Calculated properties

When ZrSe2Cl2 in P-1, triclinic is calculated with r2SCAN+D3(BJ), the frequency of the lowest Γ-point optical mode (negative values denote imaginary frequencies) is 65.09 cm^-1.
When TaGeSi in C2/c, monoclinic is calculated with DFT-r2SCAN, the volume per atom is 15 Å3/atom.
When BiSeO in I4/mmm, tetragonal (-1% axial strain in the [001] direction) is calculated with DFT-r2SCAN, the total energy per atom referenced to zero strain is 0.761 meV per atom and the uniaxial normal stress (compression negative) is -1.049 GPa.
We ran DFT-HSE06 on GeSi2 in Imma, orthorhombic (pressure: 2 GPa) and found that its computed direct gap Eg,dir is 1.540 eV.
When Mo5ZrC6 in P4/mmm, tetragonal is calculated with PET-MAD-S 1.6 (machine-learned potential), the C44 is 95.07 GPa, the Poisson's ratio (Voigt–Reuss–Hill average) is 0.314, the longitudinal sound velocity vl (polycrystalline) is 7.420 km/s, the aggregate shear-wave velocity VS is 3.862 km/s and the Debye temperature ΘD from the average sound velocity is 582.8 K.
We ran r2SCANh on SiTe2 in Ibam (-1.5% biaxial strain in the (001) plane) and found that its computed band gap is 0.8 eV.
When PtZrSTeSe2 in Cm, monoclinic is calculated with r2SCAN+D3(BJ), the formation energy is -0.9 eV/atom.
We ran DFT-PBEsol on MgSnP2 in I-42d (+3.6% uniaxial strain along [110], other dimensions held) and found that its frequency of the lowest Γ-point optical mode (negative values denote imaginary frequencies) is 85.05 cm^-1.
When BiInTe2 in R3m, rhombohedral is calculated with DFT-r2SCAN, the volume per atom is 36 Å3/atom.
We ran DFT-PBEsol on Sc3In2GaN6 in Amm2 (remark: without LO-TO splitting) and found that its highest optical phonon frequency at Γ is 604 cm^-1.
When ZrHf3 in Pm-3m, cubic is calculated with rev-vdW-DF2, the N(E) within ~0.2 eV of EF is 1.431 states/eV per atom and the average Fermi velocity is 4.085 10⁵ m/s.
We ran GAM on OsNbSb in F-43m, cubic and found that its Poisson's ratio (Voigt–Reuss–Hill average) is 0.307, its longitudinal sound velocity vl (polycrystalline) is 4.944 km/s, its aggregate shear-wave velocity VS is 2.607 km/s and its Debye temperature ΘD from the average sound velocity is 321.1 K.
When VZr2Ti in F-43m, cubic is calculated with DFT-r2SCAN (remark: doubtful), the magnetic moment per atom is 0.2 μB per atom.
We ran DFT-PBEsol on Li2CdIn in F-43m and found that its resistivity ρ at 300 K is 8 μΩ cm.
We ran HISS+SOC on Cu4RhCa in F-43m, cubic and found that its N(E) within ~0.2 eV of EF is 0.271 states/eV per atom.
We ran DFT-PBEsol on InYSe2 in R3m, rhombohedral (remark: doubtful: the gap is so narrow that the bands may be inverted) and found that its hole effective mass (harmonic mean over directions) is 0.211 m0.
When Zn3Mo in Pmm2, orthorhombic is calculated with WC, the N(E) within ~0.2 eV of EF is 0.383 states/eV per atom and the average Fermi velocity is 4.301 10⁵ m/s.
When PdPtSc2 in Fm-3m, cubic is calculated with DFT-r2SCAN, the resistivity ρ at 300 K is 14 μΩ cm.
When 2H-tungsten ditelluride in P6_3/mmc, hexagonal (+2% uniaxial deformation along [0001], cell otherwise fixed) is calculated with r2SCAN+rVV10, the average nearest-neighbor distance is 2.728 Å, the minimum first-shell coordination distance d_min of Te is 2.728 Å and the maximum first-shell bond length around tellurium is 2.728 Å.
We ran DFT (LDA) on Co2Cr in P6_3/mmc, hexagonal and found that its bulk modulus B0 is 303 GPa.
We ran DFT-r2SCAN on CsSiS3 in P-1 (+0.75% uniaxial strain along [100]) and found that its volume per atom is 28 Å3/atom.
We ran PET-OMat-S (machine-learned potential) on platinum monoboride in Cmcm, orthorhombic and found that its volume per atom is 11 Å3/atom. As measured, PtB (P63/mmc) has a volume of 9.91 Å³/atom (diffraction).
We ran DFT-r2SCAN on AlB4N3P2 in R3m, rhombohedral (-3% isotropic strain within the (0001) plane) and found that its out-of-plane strain normal to (0001) is 0.812 %.
We ran DFT-r2SCAN on Hg2Cd2SSe2Te in C2, monoclinic and found that its volume per atom is 30 Å3/atom.
When GaAlMg3O6 in R3m, rhombohedral is calculated with DFT-HSE06, the computed direct gap Eg,dir is 4.853 eV and the hole effective mass (harmonic mean over directions) is 3.515 m0.
We ran DFT-PBEsol on ZnBeTe2 in Pmn2_1, orthorhombic (+1.2% axial strain in the [001] direction) and found that its frequency of the lowest Γ-point optical mode (negative values denote imaginary frequencies) is 51.63 cm^-1, its direction-averaged optical dielectric constant is 8.269 and its directionally averaged long-wavelength refractive index is 2.876.
We ran DFT-PBEsol on PbHgF6 in R-3, rhombohedral and found that its volume per atom is 17 Å3/atom.
When AlCuSm2 in P4/mmm, tetragonal is calculated with DFT-HSE06, the N(E) within ~0.4 eV of EF is 0.783 states/eV per atom, the DOS spin polarization near EF is 27.14 % and the max. atomic spin moment ms is 5.852 μB.
We ran LDA+U on Cd6TiO8 in Fm-3m and found that its volume per atom is 13 Å3/atom.
When Ba4P2S in Cmce, orthorhombic is calculated with r2SCAN+D3(BJ)-ATM, the formation energy is -1.4 eV/atom.
When GaInAl2Te2SeS in Cm, monoclinic is calculated with r2SCAN+D3(BJ), the volume per atom is 29 Å3/atom.
We ran HSE06+D3(BJ) on Sn3CdO4 in Amm2, orthorhombic (+1% isotropic strain within the (001) plane) (remark: without LO-TO splitting) and found that its highest optical phonon frequency at Γ is 532 cm^-1.